First-principles data

| crystal | symmetry | method | result | lab value |
|---|---|---|---|---|
| Ta3HgSrTl3O14 | #166 | r2SCAN+rVV10 | net magnetization 0.00 μB per atom | - |
| Ga16PdCa7Se16S16 | #3 | r2SCANh | average volume per atom 23.8 A^3/atom | - |
| KLa2AgTe4 | P2/m | r²SCAN | ion-clamped dielectric constant (r²SCAN) 6.82 | - |
| Na2HI | #129 | r2SCAN+rVV10 | hole self-trapping energy 0.77 eV; hole polaron level above the VBM 4.21 eV | - |
| HfTmN2 | #227 | r²SCAN | G-modulus 177 GPa; Young's modulus E 424 GPa | - |
| NbAcO4 | #88 | r2SCAN+rVV10 | net magnetization 0.00 μB per atom | - |
| Co4GeC13O13 | #2 | r2SCAN+rVV10 | average volume per atom 15.0 A^3/atom | volume 16.55 Å³/atom (diffraction) |
| PbGe8Si7S32 | #81 | r2SCANh | average volume per atom 23.7 A^3/atom | - |